Simulation summary

K2GeF6 (P-3m1) by PBEsol → mean clamped-ion dielectric constant 2.103, long-wavelength index of refraction (isotropic average) 1.450, double refraction (ne − no) -0.014; vs experiment: refractive index 1.381 (single crystal, at 589 nm, along c)
Al5GaSb6 (P3m1) by PBE (remark: doubtful) → mean clamped-ion dielectric constant 14.18, long-wavelength index of refraction (isotropic average) 3.766
GeSi9 (I-4) by PBEsol (remark: doubtful) → mean clamped-ion dielectric constant 13.65, long-wavelength index of refraction (isotropic average) 3.695
zincblende GaN (F-43m) by LDA → mean clamped-ion dielectric constant 5.891; vs experiment: electronic permittivity 5.3 (zincblende, 300 K)
CsCl-type RbBr by PBE+D3(BJ) → mean clamped-ion dielectric constant 2.910, long-wavelength index of refraction (isotropic average) 1.706, double refraction (ne − no) 0.000; vs experiment: RbBr (Fm-3m): electronic permittivity 2.34; RbBr (rocksalt, Fm-3m): refractive index 1.55 (single crystal)
monoclinic NaOH (P2_1/m), uniaxial [100] strain of -2% by PBE+D3(BJ) → mean clamped-ion dielectric constant 2.336, long-wavelength index of refraction (isotropic average) 1.528; vs experiment: unstrained NaOH (orthorhombic, Cmcm): refractive index 1.47 (at 589 nm, middle principal value)
Ga2AsCl (Pmn21) by PBEsol (remark: doubtful) → mean clamped-ion dielectric constant 9.969, long-wavelength index of refraction (isotropic average) 3.157
HfGeO4 (Cmmm) by PBE → mean clamped-ion dielectric constant 4.712, long-wavelength index of refraction (isotropic average) 2.171
AlGaIn2P4 (Cm) by r²SCAN+D3(BJ)-ATM → mean clamped-ion dielectric constant 8.966, long-wavelength index of refraction (isotropic average) 2.994
Tl2Te5 (I4/m) by PBE (remark: doubtful) → mean clamped-ion dielectric constant 21.93, long-wavelength index of refraction (isotropic average) 4.683
HfZrO4 (P-4m2), +3.6% shear strain between [001] and [110] by LDA → mean clamped-ion dielectric constant 5.300
wurtzite ZnO (P6_3mc), at 8 GPa by PBE (remark: doubtful) → mean clamped-ion dielectric constant 4.927; vs experiment: ZnO (P63mc) at ambient pressure: electronic permittivity 3.73